| Crystal | Space group | System | Method | Remark | Result | experiment |
|---|---|---|---|---|---|---|
| famatinite-type In3GaAs4 | I-42m | - | PET-OMAD-S (machine-learned potential) | - | enthalpy of formation -0.22 eV/atom | - |
| pyrite-type SiN₂ | - | -1.2% biaxial strain parallel to (001) | r2SCAN | - | static ε_r 10.4 | - |
| Al₂GaN₃ | Imm2, No. 44 | - | revM06 | - | theoretical lowest direct band-gap energy E_dir 6.432 eV | Al2GaN3 (alloy, P63mc): band gap = 4.87 eV (film, optical transmittance and reflectance) |
| NiCrBaAs₂ | I4̄m2, No. 119 | pressurized to 8 GPa | r2SCAN | doubtful | lattice constant a 3.878 angstrom; length of lattice vector c 12.71 angstrom; crystallographic density D_x 6.917 g/cm³; mean nearest-neighbour distance 2.555 angstrom; smallest first-neighbour distance of nickel 2.373 angstrom; maximum first-shell bond length around nickel 2.373 angstrom | - |
| CuRuZr₄ | Cmmm, No. 65 | +1% biaxial strain in (100), no Poisson relaxation | HISS | - | DOS within ~0.2 eV of E_F 0.504 states/eV per atom; E_strained − E_unstrained 3.669 meV per atom; direction-averaged in-plane stress σ_ip (positive for tension) 2.983 GPa | - |
| Al₄AuRhY₂ | Amm2, No. 38 | - | MS0 | - | mean atomic volume 19.1 Å³/atom | - |
| Mo₂ZrS₈ | P3̄m1, No. 164 | - | r²SCAN+D3(BJ) | - | theoretical lowest direct band-gap energy E_dir 0.804 eV | - |
| NaK₅O₂Po | P4/mmm, No. 123 | - | r²SCAN+D3(BJ)-ATM | doubtful | ε_∞ (isotropic average) 3.524; static refractive index n(0) averaged over directions 1.877 | - |
| Ni₃O₈ | R3̄, No. 148 | - | LDA | not the ground state | DOS within ~0.4 eV of E_F 0.642 states/eV per atom; largest single-site spin moment (m_max) 0.000 Bohr magnetons | - |
| Al₂AgAu | P4/mmm, No. 123 | - | SCAN | - | DOS within ~0.2 eV of E_F 0.251 states/eV per atom | - |
| FeI₄ | Cmmm, No. 65 | - | rev-vdW-DF2 | - | DOS within ~0.4 eV of E_F 1.159 states/eV per atom; largest single-site spin moment (m_max) 2.412 Bohr magnetons | - |
| AgYS₂ | Pmm2, No. 25 | - | r2SCAN | - | DOS within ~0.2 eV of E_F 0.078 states/eV per atom | - |
| InAlAg₂O₄ | C2/m, No. 12 | - | r2SCAN | - | enthalpy of formation -1.69 eV/atom | - |
| SnMoO₄ | P2₁3, No. 198 | +1.5% biaxial strain parallel to (001) | r2SCAN | - | lowest zone-center optical phonon frequency (negative if imaginary) 45.86 cm⁻¹; ε_∞ (isotropic average) 4.230; static refractive index n(0) averaged over directions 2.057 | - |
| Zr6Sn2O | Fm-3m | - | PET-OMat-S (machine-learned potential) | - | mean atomic volume 20.2 Å³/atom | - |
| Ag₂SrGeSi | I4mm, No. 107 | - | PET-OMat-S (machine-learned potential) | - | enthalpy of formation -0.32 eV/atom | - |
| RbIrSe2 | R3m | - | HSE06 | - | theoretical band gap E_g 1.96 eV | - |
| SnIn₂CaO₆ | R3, No. 146 | +0.75% biaxial strain parallel to (101̄0) | r2SCAN | - | static ε_r 11.5 | - |
| SrKP | F4̄3m, No. 216 | - | LDA | doubtful | m_h* (harmonic average over directions) 1.246 m0 | - |
| CaYPS | R3m | - | RPA@r²SCAN | - | enthalpy of formation -2.09 eV/atom | - |
| tetragonal AISe | - | ε_[110] = -3%, uniaxial | PBEsol | - | lowest zone-center optical phonon frequency (negative if imaginary) 24.86 cm⁻¹ | - |
| GaCuNiPd | I4̄m2, No. 119 | - | PBEsol | - | c13 165.4 GPa; c33 228.8 GPa; c44 91.28 GPa; unscreened plasma energy averaged over polarisation directions 6.539 eV; free-carrier plasma energy in the ab plane 5.572 eV; Drude ħω_p (c-axis component) 8.136 eV | - |
| RbCaIrH6 | F-43m | - | PBEsol | without LO-TO splitting | highest Γ-point phonon frequency 2007 cm⁻¹ | - |
| WSTe | R3m, No. 160 | +2% biaxial strain parallel to (0001) | r²SCAN+D3(BJ) | - | theoretical band gap E_g 0.21 eV | - |
| FeNb₂ | I4/mcm, No. 140 | - | r2SCAN | without LO-TO splitting | highest Γ-point phonon frequency 308 cm⁻¹ | - |
| GaAu₂Y₃ | P4/mmm, No. 123 | - | HSE12s | - | lowest zone-center optical phonon frequency (negative if imaginary) 48.35 cm⁻¹ | - |
| HfTiSn2 | P4/mmm | - | LDA | - | enthalpy of formation -0.29 eV/atom | - |
| IrBa₂O₄ | I4/mmm, No. 139 | -1.5% strain along [110], no Poisson relaxation | HSE06 | - | theoretical band gap E_g 0.00 eV | IrBa2O4 (I4/mmm): band gap = 0.11 eV (film, 295 K, optical absorption edge) |
| BiCa₂IO₆ | R3, No. 146 | - | r2SCAN | doubtful: two programs disagree under PBEsol | enthalpy of formation -1.76 eV/atom | - |
| InLi₂LaO₄ | P3̄m1, No. 164 | - | r²SCAN+D3(BJ)-ATM | - | enthalpy of formation -2.30 eV/atom | - |
| Co₂RuW | P4/mmm, No. 123 | - | optB88-vdW | - | DOS within ~0.2 eV of E_F 0.864 states/eV per atom; average Fermi velocity 3.048 10⁵ m/s | - |
| InCuNi₂ | I4̄m2, No. 119 | - | LDA | - | mean atomic volume 12.3 Å³/atom | - |